GaSi2N2 in P-3m1 | r2SCAN+rVV10 | ΔEf -0.62 eV atom⁻¹
ScLiH2O in P-6m2 | r²SCAN | ΔEf -1.54 eV atom⁻¹
Ag3KO2 in Fd-3m | r²SCAN | ΔEf -0.41 eV atom⁻¹
Ni2P3S in P21 | r²SCAN | ΔEf -0.41 eV atom⁻¹
Cd4PtKAs2 in R-3m | r²SCAN | ΔEf -0.37 eV atom⁻¹
ZrGeTe in P4/nmm | r²SCAN | ΔEf -0.89 eV atom⁻¹
SnWNb4C4 in P-6m2 | r²SCAN | ΔEf -0.43 eV atom⁻¹
La2CoMnO6 in R-3 | r2SCAN+U | ΔEf -2.84 eV atom⁻¹
ReCdCO6 in P-1 | r²SCAN | ΔEf -1.52 eV atom⁻¹
PtSrLi5 in P4/mmm | r²SCAN | ΔEf -0.19 eV atom⁻¹
LiSi2N3 in Cmc21 | r2SCAN+rVV10 | ΔEf -1.37 eV atom⁻¹
Rb3(N3)Cl2 in C2/m | r²SCAN | ΔEf -1.19 eV atom⁻¹
IrCaGe2 in Immm | r²SCAN | ΔEf -0.65 eV atom⁻¹
Li6O4 in P31 | r²SCAN | ΔEf -1.72 eV atom⁻¹
Ge2SiH in P1 | r2SCAN+rVV10 | ΔEf 0.03 eV atom⁻¹
Ti2Li10Si3O15 in Cmc21 | r²SCAN | ΔEf -2.75 eV atom⁻¹
cubic HgCsCl3 | r2SCAN+rVV10 | ΔEf -1.50 eV atom⁻¹
AcSbTe in P4/nmm | rev-vdW-DF2 | ΔEf -1.28 eV atom⁻¹
Pb2MoO5 in C2/m | GGA-PBEsol | ΔEf -1.66 eV atom⁻¹; vs experimental value: formation enthalpy = -1274 kJ/mol (298.15 K, solution calorimetry)
RhK3As in P4/nmm | GGA-PBEsol | ΔEf -0.29 eV atom⁻¹
PdCaLi in Pnma | GGA-PBEsol | ΔEf -0.45 eV atom⁻¹
Be2LiF5 in Ccc2 | r2SCAN+rVV10 | ΔEf -3.40 eV atom⁻¹
La2Sr2Sb3 in I213 | r²SCAN | ΔEf -1.32 eV atom⁻¹
Sr3B2Se6 in Pnnm | r2SCAN+rVV10 | ΔEf -1.31 eV atom⁻¹
Pd3K2O4 in R-3m | r²SCAN | ΔEf -0.88 eV atom⁻¹
HgMoNb2Ti in I4mm | r2SCAN+rVV10 | ΔEf -0.02 eV atom⁻¹
InKCl3F in P-6c2 | r²SCAN | ΔEf -1.98 eV atom⁻¹
elpasolite AlNaK2H6 | HSE06+D3 | ΔEf -0.36 eV atom⁻¹
MgNaBO3 in C2/c | r2SCAN+rVV10 | ΔEf -2.66 eV atom⁻¹
VNa3S4 in P-43n | r2SCAN+rVV10 | ΔEf -1.15 eV atom⁻¹
Cd8Ag5Pd3 in Pmm2 | r²SCAN | ΔEf -0.21 eV atom⁻¹
ordered Ba0.5Sr0.5NbO3 in P4/mmm | r²SCAN | ΔEf -3.10 eV atom⁻¹